Simulation summary

- Cu2InGaSe2Te2 in #5, +1.5% biaxial strain in the (001) plane: DFT-PBEsol volume 25.9 Å3/atom
- TiTe in #109: MACE-MPA-0 (machine-learned potential) volume 21.2 Å3/atom; vs lab value: TiTe (P63/mmc): volume = 20.34 Å³/atom (diffraction)
- Ti3Ge in #223: DFT-r2SCAN volume 15.9 Å3/atom
- Ti3N in #182: GFN1-xTB (tight binding) volume 13.7 Å3/atom
- WC-type VN in P-6m2: DFT-HSE06 volume 8.3 Å3/atom; vs lab value: VN (Fm-3m): volume = 8.77 Å³/atom (diffraction)
- TaCoGe in #129: MACE-MPA-0 (machine-learned potential) volume 14.4 Å3/atom
- Sc6CuAuIn4 in I4/mmm: PET-OMat-S (machine-learned potential) volume 21.3 Å3/atom
- 1T-PdSe2: SCAN+rVV10 volume 19.9 Å3/atom; vs lab value: PdSe2 (Pbca): volume = 21.20 Å³/atom (diffraction)
- Ca2Zn3S4Se in #119: DFT-PBEsol volume 23.6 Å3/atom
- B4 MgSe, -4.5% biaxial strain in the (10-10) plane: DFT-HSE06 volume 25.2 Å3/atom
- Bi2STeCl2 in P3m1, +2% uniaxial strain along [0001]: r²SCAN+D3(BJ) volume 31.0 Å3/atom
- SrLa2YRu in P4/mmm: TM volume 35.2 Å3/atom
- MgTe in F-43m: DFT-r2SCAN volume 33.7 Å3/atom; vs lab value: MgTe (P63mc): volume = 32.42 Å³/atom (diffraction)
- KRbH2I4 in #97: r²SCAN+D3(BJ)-ATM volume 35.4 Å3/atom
- GaPd2Cu in Fm-3m: DFT-HSE06 volume 13.8 Å3/atom
- Pb7Ge4Si in #156: DFT-HSE06 volume 33.0 Å3/atom
- BeZn3Se3Te in P3m1: PET-MAD-S 1.6 (machine-learned potential) volume 22.8 Å3/atom
- In3Al2N2P3 in #160: DFT-PBEsol volume 19.1 Å3/atom
- CdCN2 in #122, +1.5% biaxial strain in the (100) plane: DFT-HSE06 volume 17.1 Å3/atom; vs lab value: unstrained CdCN2 (R-3m): volume = 13.10 Å³/atom (diffraction)
- Ga4AlP5 in #44: DFT-PBEsol volume 20.2 Å3/atom
- Ge2As2Te5 in P-3m1, -2.25% uniaxial strain along [11-20]: r²SCAN+rVV10 volume 27.2 Å3/atom
- BaSeCl in #71: DFT-PBEsol volume 32.4 Å3/atom
- ScAgSi in #187: MACE-MPA-0 (machine-learned potential) volume 17.9 Å3/atom
- Cs3K2AgSb2 in #166: TPSSh volume 42.8 Å3/atom
- LaMg2Si2 in #139: DFT-PBEsol volume 21.1 Å3/atom
- GeSi3O8 in #12: DFT-r2SCAN volume 8.2 Å3/atom
- ZrTa3Nb4 in #123: DFT-PBEsol volume 18.0 Å3/atom
- ZrPtS3Se in #8: PET-OMAD-S+D3(BJ) (machine-learned potential) volume 19.0 Å3/atom
- chalcopyrite ZnGeAs2: DFT-HSE06 volume 22.8 Å3/atom; vs lab value: volume = 22.40 Å³/atom (diffraction)
- In2AlGaSe4 in #1: DFT-r2SCAN volume 27.5 Å3/atom
- Au5Al in #123: DFT-PBEsol volume 16.6 Å3/atom
- Hg3SSe2 in #157: Stillinger-Weber (force field) volume 27.1 Å3/atom